Crystal & Space group & System & experiment & Functional & Remark & Calculated band gap E_g [eV] \\
\hline
Sc3Y2Ga2N7 & R3m & - & - & hybrid DFT (HSE06) & - & 1.38 \\
rhombohedral Rb3 Sb1 Se1 Te3 & R3m & - & - & DFT (PBEsol) & - & 0.61 \\
triclinic C4H5NO4S & P-1 & +4.5% (001) biaxial strain & - & r²SCAN+rVV10 & - & 3.97 \\
monoclinic Hf1 S1 Te5 Zr2 & Cm & - & - & sX-LDA & - & 0.00 \\
orthorhombic Al1 Ga2 N3 & F222 & - & Al1 Ga2 N3 (alloy, P63mc): band gap 4.09 eV (film, photoluminescence peak) & r²SCAN+D4 & - & 2.94 \\
tetragonal Ag1 Al4 Ni3 & P-4m2 & [001] axis strained uniaxially by +1.6% & - & hybrid DFT (HSE06) & - & 0.00 \\
hexagonal zirconium(II) oxide & - & - & - & mBEEF & - & 0.00 \\
U2Zr & P6/mmm & - & - & LAK & - & 0.00 \\
monoclinic Al2 Ba3 In4 & C2/m & - & - & DFT (PBEsol) & - & 0.00 \\
orthorhombic Pb1 S3 Sn2 & Immm & - & - & DFT-LDA & - & 0.00 \\
tetragonal Bi3 S3 Te2 & I4/mmm & - & - & HSE06+D3(BJ) & - & 0.00 \\
orthorhombic Ir1 Ti5 & Cmmm & - & - & LDA (VWN) & - & 0.00 \\
rhombohedral Ga7 P5 Sb2 & R3m & +1.5% (10-10) biaxial strain & - & PBEsol+D3 & - & 0.00 \\
tetragonal Cr2 Gd1 Ge2 & I4/mmm & - & - & r²SCAN+SOC & - & 0.00 \\
monoclinic Ge1 S1 Se3 W1 & Pm & cell parameters taken from SnWSSe3 & - & MS-B86bl & - & 0.00 \\
Ag2MgSiO4 & I-4 & at 2 GPa & - & hybrid DFT (HSE06) & - & 2.37 \\
orthorhombic Fe2 Ni1 & Cmcm & - & - & hybrid DFT (HSE06) & - & 0.00 \\
In2Ga3Al3As8 & P3m1 & -2.4% biaxial strain in the (10-10) plane & - & DFT (r2SCAN) & - & 0.62 \\
monoclinic H8 N2 Pb4 S2 & C2/c & - & - & r²SCAN+rVV10 & - & 2.10 \\
orthorhombic Ge1 In2 S1 & Pmn21 & under 3 GPa pressure & - & hybrid DFT (HSE06) & - & 0.00 \\
tetragonal Mn1 Ni1 Rh1 Ta1 & I-4m2 & [001] axis strained uniaxially by +1.5% & - & hybrid DFT (HSE06) & doubtful: it relaxed to a cell whose proportions differ from the given one's by over 8% & 0.00 \\
hexagonal Li3 Ru2 Y1 & P6/mmm & - & - & PBEsol+SOC & - & 0.00 \\
Zr3Ga & Pm-3m & - & - & DFT (PBEsol) & - & 0.00 \\
monoclinic Si8 Ta5 Zr3 & Pm & - & - & WC & - & 0.00 \\
tetragonal carbon diselenide & P42/mnm & under 1 GPa pressure & - & B1WC & - & 2.91 \\
tetragonal carbon dioxide & P42/mnm & - & - & optB88-vdW & - & 6.58 \\
monoclinic Cr1 Mg1 Mo1 O6 & Cm & - & - & PBEsol+DMFT & - & 0.00 \\
Ca2Au4GaGe3 & P-4m2 & -0.5% uniaxial strain along [001] & - & TPSS & - & 0.00 \\
tetragonal zirconium orthogermanate & P4/nbm & +2% (001) biaxial strain & - & GW (G0W0@r²SCAN) & - & 5.11 \\
orthorhombic mercury dibromide & Cmc21 & under 4.5 GPa pressure & HgBr2 (Cmc21) at ambient pressure: optical gap 3.6 eV (from a Tauc plot, at an unstated temperature, by diffuse reflectance) & GW (G0W0@PBE) & - & 2.43 \\
cubic K1 La1 O6 Ti1 Zr1 & F-43m & - & - & hybrid DFT (HSE06) & - & 3.80 \\
hexagonal ordered GaTe0.5S0.5 & P-6m2 & P3m1 site ordering, fraction of unlike pairs = 0% & - & DD-RSH-CAM & doubtful: a label or description may not fit the structure that was computed & 1.50 \\